Computed values

Q: What does r2SCAN+U give for Ag3BiNiO6 (space group C2)?
A: The bulk modulus is 100 GPa.

Q: What does DFT (PBEsol) give for Tc$_5$Si$_3$ (space group I4/mcm)?
A: The bulk modulus is 283 GPa.

Task: estimate the r2SCAN meta-GGA result for SnPt$_2$Zn$_2$O$_8$ (space group P4$_3$2$_1$2).
Answer: bulk modulus 128 GPa

Task: estimate the r2SCAN+rVV10 result for ZrRuOsSn (space group F-43m).
Answer: bulk modulus 226 GPa

Task: estimate the r2SCAN meta-GGA result for Al$_2$HgO$_4$ (space group Fd$\bar{3}$m).
Answer: bulk modulus 190 GPa

Task: estimate the DFT (PBEsol) result for Be$_{17}$Nb$_2$ (space group R$\bar{3}$m).
Answer: bulk modulus 144 GPa
Experiment gives Be17Nb2 (R-3m) a bulk modulus of 141 GPa (hR19).

Q: What does r2SCAN meta-GGA give for BiScCl6 (space group P-31c)?
A: The bulk modulus is 8 GPa.

Q: What does r2SCAN+rVV10 give for TiCu$_3$Te$_3$I (space group R3m)?
A: The bulk modulus is 32 GPa.

Q: What does r2SCAN meta-GGA give for Ti$_4$ScC$_4$O (space group P4$_2$/m)?
A: The bulk modulus is 234 GPa.

Task: estimate the r2SCAN meta-GGA result for GaBiO$_3$ (space group Pc).
Answer: bulk modulus 88 GPa

Q: What does r2SCAN+rVV10 give for calcite-type scandium borate?
A: The bulk modulus is 180 GPa.
Experimentally, it has a bulk modulus of 166 GPa (synchrotron powder XRD in a diamond anvil cell at room temperature).

Q: What does r2SCAN+U give for PtFe$_2$NaO$_4$ (space group P$\bar{3}$m1)?
A: The bulk modulus is 153 GPa.